Computed values

compound; space group; case; theory; remark; result; expt.
MoGeSi; I4mm, #107; (110) facet, film thickness 9.2 Å; DFT (PBEsol); -; surface energy 2.2 J/m2; -
beta-PbF2; -; -; MS2; -; volume 17 Å³/atom; volume = 18.02 Å³/atom (diffraction)
TiNbGeSi3; C2, #5; (100) facet, film thickness 4.2 Å; DFT (r2SCAN); -; work function 4.4 eV; -
AuCuSn2; -; (010) film, about 11 Å thick ({0001} on the underlying hexagonal axes); DFT (r2SCAN); -; work function 4.6 eV; -
Li2Pd3SN8; R-3m, #166; -; PET-MAD-S 1.6 (machine-learned potential); -; volume 11 Å³/atom; -
Bi2Sb2S3Te3; C2/m, #12; freestanding sheet, 1-layer; optB88-vdW; -; ionization energy 5.7 eV; -
AlN; -; (11-20) facet, film thickness 4.7 Å; PBE+D3; doubtful: it includes the strain energy of another functional's geometry; surface energy 2.8 J/m2; -
Ge4SSe3; -; I substituting for S in a sheet, 1 in 4; DFT (PBEsol); -; "lattice constant a 3.846 Å; lattice constant b 8.262 Å; height between the outermost atoms 4.380 Å; mean distance from the doped site to its 3 nearest neighbours 3.021 Å; change in area per atom 0.942 %"; -
corundum-type Ga2O3; -; (0001) facet, film thickness 6.7 Å; rVV10; -; ionization energy 7.4 eV; -
CoNi3Si8; Cmmm; Ge substituting for Si (next to 2 Co, 2 Ni and 6 Si), 12.5% Ge; DFT (LDA); -; density of states within about 0.4 eV of the Fermi level 0.210 states/eV per atom; -
SiGeO4; C2221, #20; -; revPBE; -; hole mass (harmonic mean over directions) 2.598 m_e; -
W3MoSe5STe2; Pm, #6; -; r²SCAN+D3(BJ); -; formation energy -0.5 eV/atom; -
In3Ga2AlP6; P3m1, #156; point defect Vac_P^{0} (site 5 of 6), simulation box of 36 atoms; DFT (PBE); doubtful: the moment doesn't fit the electron count, so bands are partly filled on this k-mesh; "net spin moment of the cell 0.863 μB; largest spin moment on one atom 0.211 μB"; -
Mg3Zn2O5; C2/m; -; SevenNet-0 (machine-learned potential); -; volume 10 Å³/atom; -
TaMo2S5Se; Cm, #8; freestanding sheet, 1-layer; r²SCAN+rVV10; doubtful; work function 6.0 eV; -
NiBr2; R-3m, #166; -; LDA (VWN); -; largest spin moment on one atom 1.339 μB; ordered moment = 2 μB (CdCl2 type, for Ni)